Calculated properties

With rVV10, we obtain for C10H18 [P21/c] (at 2 GPa) a volume per atom of 6.5 Å³ per atom. Experimentally, C10H18 (P21/c) at ambient pressure has a volume of 7.68 Å³/atom (100 K, diffraction).
With r2SCAN meta-GGA, we obtain for GaCuMn2N [P4/mmm, no. 123] (remark: not the ground state) a volume per atom of 12.4 Å³ per atom.
With PET-OMAD-S (machine-learned potential), we obtain for TaAl2C2 [Immm, no. 71] a volume per atom of 11.9 Å³ per atom.
With r2SCAN meta-GGA, we obtain for IrCo2Ni2Si10 [R3m] a volume per atom of 13.2 Å³ per atom.
Calculations on Cd7MgS6Se2 [P3m1] with SevenNet-0 (machine-learned potential) yield a volume per atom of 26.8 Å³ per atom.
With r2SCAN meta-GGA, we obtain for Zr3Sc6SO2 [C2/m, no. 12] a volume per atom of 19.0 Å³ per atom.
Calculations on SnCu5 [Cmmm, no. 65] (at 16 GPa) with PET-OMat-S (machine-learned potential) yield a volume per atom of 12.2 Å³ per atom.
With GGA-PBEsol, we obtain for AlPtZr [P-62m, no. 189] (-3% uniaxial strain along [1-100]) a volume per atom of 17.3 Å³ per atom.
With MACE-MPA-0 (machine-learned potential), we obtain for Cd3MnS3Se [Amm2] (+2% biaxial strain in the (001) plane) a volume per atom of 26.4 Å³ per atom.
With r2SCAN meta-GGA, we obtain for ScAgHfS4 [Imma] a volume per atom of 21.8 Å³ per atom.
Calculations on anticotunnite dilithium oxide with GGA-PBEsol yield a volume per atom of 7.6 Å³ per atom. In the lab, Li2O (Fm-3m) shows a volume of 8.26 Å³/atom (diffraction).
Calculations on YSe [F-43m] with DFT-LDA yield a volume per atom of 30.8 Å³ per atom. In experiments on YSe (Fm-3m), the volume is 23.19 Å³/atom (diffraction).
Calculations on ZrCo5 [Cmmm] with MACE-MPA-0 (machine-learned potential) yield a volume per atom of 12.5 Å³ per atom.
With rigid-ion Morse (force field), we obtain for thortveitite-type Sc2Ge2O7 [C2/m] a volume per atom of 12.6 Å³ per atom.
Calculations on BiScO3 [Pm-3m, no. 221] with N12 yield a volume per atom of 12.9 Å³ per atom. In the lab, BiScO3 (C2) shows a volume of 13.73 Å³/atom (diffraction).
With GGA-PBEsol, we obtain for TiAlAgSe4 [I-4, no. 82] a volume per atom of 25.1 Å³ per atom.
Calculations on ScGe3O6H3 [R3m, no. 160] with r2SCAN meta-GGA yield a volume per atom of 14.1 Å³ per atom.
Calculations on C9H7N3OTe [P-1, no. 2] with HSE06+D3 yield a volume per atom of 11.3 Å³ per atom.
Calculations on AuTl2K3O2Te [P-4m2, no. 115] with HSE06 hybrid DFT yield a volume per atom of 29.7 Å³ per atom.
With HSE06 hybrid DFT, we obtain for UPtSn [F-43m] a volume per atom of 24.6 Å³ per atom. Experimentally, it has a volume of 24.14 Å³/atom (diffraction).
With r2SCAN+SOC, we obtain for Na3InCl6 [R3] (at 4 GPa) a volume per atom of 22.2 Å³ per atom.
With r2SCAN meta-GGA, we obtain for Cr3Mo3W6C7N5 [P1, no. 1] a volume per atom of 9.8 Å³ per atom.
Calculations on VMnCoS4 [Cm, no. 8] (spins up-up-down) with GGA-PBEsol yield a volume per atom of 13.3 Å³ per atom.
Calculations on ordered ZrS0.2Se1.8 [P3m1, no. 156] with r2SCAN+D3(BJ) yield a volume per atom of 25.2 Å³ per atom.
With r2SCAN meta-GGA, we obtain for Pb4Hf3O10 [I4/mmm] a volume per atom of 14.6 Å³ per atom.
Calculations on Pb3Zn2S3Se2 [R-3m, no. 166] with GGA-PBEsol yield a volume per atom of 22.5 Å³ per atom.
Calculations on Mg2PdFeN [P4/mmm, no. 123] with MACE-MPA-0 (machine-learned potential) yield a volume per atom of 13.3 Å³ per atom.
With CHGNet 0.3.0 (machine-learned potential), we obtain for CrMn2ZnO6 [R3, no. 146] (+0.75% biaxial strain in the (0001) plane) a volume per atom of 10.5 Å³ per atom.
Calculations on cubic TaPb2ScO6 with r2SCAN meta-GGA yield a volume per atom of 13.4 Å³ per atom.
With r2SCAN meta-GGA, we obtain for BiCu2Ba2As [P-6m2, no. 187] (at 1.5 GPa) a volume per atom of 27.2 Å³ per atom.
With HSE06+D3, we obtain for C4H9PO4S [Pc, no. 7] a volume per atom of 10.9 Å³ per atom.
Calculations on Ag4TiMg [Cmmm, no. 65] (+0.75% uniaxial strain along [100]) with HSE06 hybrid DFT yield a volume per atom of 17.4 Å³ per atom.